Calculated properties

Task: estimate the GGA-PBEsol result for a (11-20)-oriented UCu2As2 surface [P-3m1] (8.0 Å film).
Answer: surface energy σ 1.20 J/m2

Task: estimate the GGA-PBEsol result for Sc3Mn2CuPb3 [Amm2].
Answer: density of states N(E) averaged over approximately E_F ± 0.4 eV 0.830 states/eV per atom, spin polarization near the Fermi level -41.56 % and largest local spin magnetic moment μ_spin 3.290 Bohr magnetons

Task: estimate the SCAN+rVV10 result for a neutral Nb vacancy in NbVFe2 [P4/mmm] (32-atom cell, from the pure elements) (remark: doubtful: it includes the strain energy of another functional's geometry).
Answer: formation energy E_f 3.44 eV

Task: estimate the GGA-PBEsol result for a (100)-oriented Ca3Pd2 surface [P4/mbm] (15.4 Å film) (remark: doubtful).
Answer: density of states N(E) averaged over approximately E_F ± 0.2 eV 0.433 states/eV per atom

Q: What does r²SCAN give for Cd incorporated on the Sn sublattice in Ga5AlSn [P4/mmm] (1 in 4)?
A: The density of states N(E) averaged over approximately E_F ± 0.4 eV is 0.356 states/eV per atom.

Q: What does GGA-PBEsol give for the (110) surface of Y2IrNi [Fm-3m] (4.8 Å film)?
A: The density of states N(E) averaged over approximately E_F ± 0.2 eV is 0.635 states/eV per atom.

Task: estimate the r²SCAN result for a (110)-oriented Pt2ZnSi2 surface [C2/m] (4.1 Å film).
Answer: density of states N(E) averaged over approximately E_F ± 0.2 eV 0.465 states/eV per atom

Task: estimate the GGA-PBEsol result for Ga incorporated on the Si sublattice in Ti3FeAl3Si2 [P31m] (1 in 6).
Answer: substitution energy E_sub 0.32 eV

Task: estimate the HSE06 result for the (100) surface of TiAl6 [C2/m] (4.7 Å film).
Answer: calculated VBM–CBM gap 0.00 eV

Q: What does SevenNet-l3i5 (machine-learned potential) give for Y5Sn3 [I4/mcm]?
A: The cell volume per atom is 28.3 Å3/atom.
Measurements on Y5Sn3 (P63/mcm) find a volume of 28.03 Å³/atom (diffraction).

Task: estimate the GGA-PBEsol result for Ba substituting for Cs in Cs2U2O7 [C2/m] (16.7% Ba) (remark: doubtful: the moment doesn't fit the electron count, so bands are partly filled on this k-mesh).
Answer: calculated widest DOS gap near the Fermi level E_F 1.650 eV and calculated ε(lowest unoccupied) − ε(highest occupied) 0.000 eV

Q: What does SevenNet-l3i5 (machine-learned potential) give for Sc incorporated on the Zr sublattice (site 2 of 2) in ZrMoN2 [R-3] (1 in 12)?
A: The substitution energy E_sub is -0.69 eV.